{"formula": "CdAlS2F", "sg": "No. 123", "case": "lattice fixed to that of PbAlS2F", "xc": "GGA-PBEsol", "electronic DOS in a window of about ±0.2 eV centered on the Fermi energy [states/eV per atom]": 0.178, "Hill shear modulus [GPa]": 36.55, "E_Hill [GPa]": 93.82, "elastic stiffness c11 [GPa]": 126.1, "elastic stiffness c12 [GPa]": 74.08, "elastic stiffness c13 [GPa]": 20.54}
{"formula": "niobium monophosphide", "sg": "No. 187", "xc": "WC+SOC", "electronic DOS in a window of about ±0.2 eV centered on the Fermi energy [states/eV per atom]": 0.312, "average v_F [10⁵ m/s]": 2.969}
{"formula": "PbSnSbF", "sg": "No. 38", "xc": "LDA", "remark": "doubtful; without LO-TO splitting", "highest optical phonon frequency at Γ [1/cm]": 134}
{"formula": "W2MoS4Se2", "case": "2D slab, biaxial in-plane strain ε = -3%", "xc": "PET-OMat-S (machine-learned potential)", "ΔE vs. the undeformed cell [meV/atom]": 26.15, "mean normal membrane stress (tension positive) [N/m]": -4.941}
{"formula": "RbGaOSe", "sg": "Pmm2", "case": "on the lattice of KGaOSe", "xc": "GGA-PBEsol", "electronic DOS in a window of about ±0.2 eV centered on the Fermi energy [states/eV per atom]": 0.176, "average v_F [10⁵ m/s]": 3.958}
{"formula": "diantimony trioxide", "sg": "No. 132", "experimental value": "Sb2O3 (Fd-3m): volume = 17.17 Å³/atom (diffraction)", "xc": "r²SCAN", "atomic volume [Å³ per atom]": 14.6}
{"formula": "ZrGeSiO6", "sg": "No. 3", "xc": "SevenNet-l3i5 (machine-learned potential)", "atomic volume [Å³ per atom]": 18.7}
{"formula": "Zn2HfSnO6", "sg": "R3", "case": "at 4 GPa", "xc": "GGA-PBEsol", "volume strain ε_V [%]": -2.060}
{"formula": "NiAs-type titanium monoantimonide", "sg": "No. 194", "case": "initially P63/mmc", "experimental value": "volume = 22.91 Å³/atom (diffraction)", "xc": "r²SCAN", "atomic volume [Å³ per atom]": 22.0}
{"formula": "TaZn2", "sg": "Cmmm", "case": "+1.6% uniaxial strain along [001]", "xc": "GGA-PBEsol", "electronic DOS in a window of about ±0.2 eV centered on the Fermi energy [states/eV per atom]": 0.288, "ΔE vs. the undeformed cell [meV/atom]": 1.387, "axial stress under uniaxial loading (tensile positive) [GPa]": 1.964}
{"formula": "Pb2ZrGeO6", "sg": "No. 38", "case": "-3.6% biaxial strain in (100), no Poisson relaxation", "xc": "PET-MAD-S 1.6 (machine-learned potential)", "ΔE vs. the undeformed cell [meV/atom]": 25.64, "half-trace of the in-plane stress tensor (compression negative) [GPa]": -9.204}
{"formula": "HgCdSeTe", "sg": "No. 123", "xc": "PET-OMat-S (machine-learned potential)", "bulk modulus B [GPa]": 52}
{"formula": "ZrSn3S8", "sg": "No. 166", "case": "uniaxial [0001] strain of -3%, laterally clamped", "xc": "PET-OMat-S (machine-learned potential)", "ΔE vs. the undeformed cell [meV/atom]": 5.441, "axial stress under uniaxial loading (tensile positive) [GPa]": -2.439}
{"formula": "Zr2SiN4", "sg": "No. 227", "xc": "MACE-MPA-0 (machine-learned potential)", "bulk modulus B [GPa]": 231}
{"formula": "tantalum(V) oxide", "sg": "No. 65", "case": "(100)-plane biaxial strain: +1%", "experimental value": "unstrained Ta2O5 (Pmmm): volume = 12.73 Å³/atom (diffraction)", "xc": "GGA-PBEsol", "atomic volume [Å³ per atom]": 14.0}
{"formula": "VSi4C4Sn", "sg": "No. 156", "xc": "GGA-PBE", "electronic DOS in a window of about ±0.2 eV centered on the Fermi energy [states/eV per atom]": 0.329, "spin polarization near the Fermi level [%]": -0.20, "largest local magnetic moment (spin contribution) [Bohr magnetons]": 1.689}
{"formula": "GdAu4Al8Si", "sg": "No. 139", "xc": "PBE+U", "formation energy from the elements [eV/atom]": -0.50}
{"formula": "Pt6GeSi2", "sg": "No. 174", "case": "(0001)-plane biaxial strain: +1.5%", "xc": "GGA-PBEsol", "electronic DOS in a window of about ±0.2 eV centered on the Fermi energy [states/eV per atom]": 0.194, "ΔE vs. the undeformed cell [meV/atom]": 3.414, "half-trace of the in-plane stress tensor (compression negative) [GPa]": 2.471}
{"formula": "Ga2AlN3", "sg": "No. 156", "case": "-3% [11-20] uniaxial strain", "experimental value": "Ga2AlN3 (alloy, P63mc): band gap = 4.09 eV (film, photoluminescence peak)", "xc": "HSE06@PBE", "computed bandgap [eV]": 3.59}
{"formula": "yttrium monoaluminate", "sg": "No. 155", "case": "-2% [0001] uniaxial strain", "xc": "HSE06@PBE", "computed bandgap [eV]": 5.89}
{"formula": "TaNiAl2", "sg": "No. 119", "xc": "MACE-MPA-0 (machine-learned potential)", "remark": "without LO-TO splitting", "highest optical phonon frequency at Γ [1/cm]": 341}
{"formula": "ordered Hf0.25Zr0.75O2", "sg": "No. 21", "xc": "mBJ", "computed bandgap [eV]": 5.01}
{"formula": "GeSi2O6", "sg": "No. 5", "xc": "rev-vdW-DF2", "remark": "doubtful: it includes the strain energy of another functional's geometry", "formation energy from the elements [eV/atom]": -2.52}
{"formula": "beta-anhydrous magnesium chloride", "experimental value": "a = 3.641, c = 5.927 Å (diffraction); MgCl2 (rhombohedral, R-3m): density = 2.32 g/cm³", "xc": "rev-vdW-DF2", "theoretical density [g cm⁻³]": 2.388, "mean NN distance [angstrom]": 2.506, "a-axis lattice constant [angstrom]": 3.629, "lattice parameter c [angstrom]": 5.804, "⟨d⟩ from the Mg site to its 6 NNs [angstrom]": 2.506}
{"formula": "Au2AgCu", "sg": "No. 225", "case": "lattice fixed to that of Pt2AgCu", "xc": "WC", "electronic DOS in a window of about ±0.2 eV centered on the Fermi energy [states/eV per atom]": 0.262, "average v_F [10⁵ m/s]": 13.13}
{"formula": "K3TaNb2O9", "sg": "No. 8", "case": "(001)-plane biaxial strain: +3%", "xc": "PBE0@PBE", "computed bandgap [eV]": 4.85}
{"formula": "Mo2As2O", "sg": "No. 166", "case": "-1.5% [0001] uniaxial strain", "xc": "r²SCAN", "mean transverse strain ε_trans [%]": 0.081}
{"formula": "LuInO3", "sg": "No. 140", "experimental value": "LuInO3 (P63cm): density = 8.3 g/cm³", "xc": "GGA-PBE", "theoretical density [g cm⁻³]": 8.420, "mean NN distance [angstrom]": 2.144, "a-axis lattice constant [angstrom]": 5.783, "lattice parameter c [angstrom]": 7.968, "⟨d⟩ from the In site to its 6 NNs [angstrom]": 2.125}
{"formula": "BC8 elemental silicon", "xc": "GGA-PBE", "remark": "doubtful: it includes the strain energy of another functional's geometry", "total energy with respect to the diamond structure [meV/atom]": 158.3}
{"formula": "YCd3", "sg": "No. 225", "case": "P = 4 GPa", "experimental value": "YCd3 (Fm-3m) at ambient pressure: volume = 25.45 Å³/atom (diffraction)", "xc": "PET-OMat-S (machine-learned potential)", "atomic volume [Å³ per atom]": 21.8}
{"formula": "berlinite (AlPO4)", "sg": "P3121", "case": "+3% uniaxial strain along [11-20]", "xc": "GGA-PBEsol", "remark": "doubtful", "hole conductivity effective mass (directional harmonic mean) [m_e]": 3.863}
{"formula": "Mn2Co4GeSb", "sg": "R-3m", "case": "-2% biaxial strain in the (0001) plane", "xc": "LDA", "ε_⊥ (normal to the (0001) plane) [%]": 1.698}